First-principles data

Pb2SiC [R3m] (at 0.5 GPa) was studied in HSE06, where its calculated band gap equals 0.00 eV.
When unstrained Nb3Pt (A15, Pm-3n) is measured, the band gap is 0 eV (a metal, no gap). Within r²SCAN, Cr3Si-type Nb3Pt (-1% biaxial strain in the (110) plane) is found to have a calculated band gap of 0.00 eV.
Within B3PW91, ordered HgS0.75Se0.25 [P-4m2] is found to have a calculated band gap of 0.52 eV.
NbAu2 [P6/mmm] was studied in WC, where its calculated band gap equals 0.00 eV.
Within v2-sregTM, Ta2CrFe [P42/mmc] is found to have a calculated band gap of 0.00 eV.
Within GW (G₀W₀@r2SCAN), AlAsSSe3 [P1] (-0.8% uniaxial strain along [010]) is found to have a calculated band gap of 2.44 eV.
Hf3Cr2In3 [Immm] (spins alternating (110) planes) was studied in HSE06, where its calculated band gap equals 0.00 eV.
Within BLYP, Mg3Pd4Al [I4/mmm] is found to have a calculated band gap of 0.00 eV.
As measured, Cu2SiS3 (phase not stated) has a band gap of 2.56 eV. Within HSE06, Cu2SiS3 [Cm] is found to have a calculated band gap of 0.55 eV.
C4H12Br4FeP [F-43m] (at 1 GPa) was studied in HISS, where its calculated band gap equals 3.55 eV.
Within HSE06, Au2SnSb2 [R-3m] (+3% biaxial strain in the (0001) plane, other dimensions held) is found to have a calculated band gap of 0.00 eV.
Within rev-vdW-DF2, selenium dioxide [P212121] (at 1 GPa) is found to have a calculated band gap of 3.17 eV.
Within LDA, FeCoPCl [Pmm2] is found to have a calculated band gap of 0.00 eV.
Within HSE06, CoAl6Ge2 [P-62m] (P-62m order with 50% unlike pairs) is found to have a calculated band gap of 0.00 eV.
MgCdHgTe3 [C2221] was studied in MN12-SX (remark: doubtful: differences from other cells or methods may come from unequal k-meshes, smearings or other settings), where its calculated band gap equals 1.44 eV.
Within r2SCAN-L, Mn5Tl2Al [I4/mmm] (remark: not the ground state) is found to have a calculated band gap of 0.00 eV.
Measurements on SiC (6H) find a band gap of 3.02 eV (below 5 K). Within HSE06, 36H-silicon carbide [P3m1] is found to have a calculated band gap of 2.72 eV.
Ni2Co3Pd2 [C2/m] was studied in PBEsol+DMFT, where its calculated band gap equals 0.00 eV.
Within HSE12, Ba2SrIn3Sn3H3 [R3] is found to have a calculated band gap of 1.01 eV.
Within HSE06, Fe5Co3 [I4/mmm] is found to have a calculated band gap of 0.00 eV.
Ti2VSi3 [Amm2] (+0.5% biaxial strain in the (010) plane) was studied in AM05, where its calculated band gap equals 0.00 eV.
Experiment gives unstrained Sr2CuGaO3S (P4/nmm) a band gap of 2.43 eV (powder, diffuse reflectance). Within HSE06, Sr2CuGaO3S [P4/nmm] (+1.8% shear strain between [001] and [110]) is found to have a calculated band gap of 2.04 eV.
Pt9LiAg2 [P-3m1] was studied in r²SCAN, where its calculated band gap equals 0.00 eV.
Within AM05, TiNi2 [Immm] (on the lattice of VNi2) is found to have a calculated band gap of 0.00 eV.
Within SOGGA11-X, SrPbSCl2 [P2/m] (on the lattice of SrCaSCl2) is found to have a calculated band gap of 4.59 eV.
In the lab, unstrained ZnS (β, zincblende, F-43m) shows a band gap of 3.84 eV. Within HSE06, 10H-zinc sulfide [P63mc] (+1.5% shear strain between [11-20] and [1-100]) is found to have a calculated band gap of 3.38 eV.
Within mBJ, Na2HPSe4 [P1] (on the lattice of Cu2HPSe4) is found to have a calculated band gap of 2.12 eV.
NaLiRaSnS4 [I-4] (on the lattice of NaLiRaSnSe4) was studied in M06-2X, where its calculated band gap equals 5.36 eV.
ordered Sr0.5Ca1.5Ge3 [Pm] was studied in vdW-DF-cx, where its calculated band gap equals 0.00 eV.
Experiment gives unstrained HgTe (zincblende, F-43m) a band gap of 0.0 eV (298 K, zero-gap, direct). Within PBEsol, coloradoite (mercury telluride) (-3% biaxial strain in the (110) plane, other dimensions held) is found to have a calculated band gap of 0.00 eV.
Within HSE06, Y2TaNbSn2 [P-4m2] (+1.5% shear strain between [110] and [001]) is found to have a calculated band gap of 0.00 eV.
Within PBEsol, V4W3 [I4/mmm] is found to have a calculated band gap of 0.00 eV.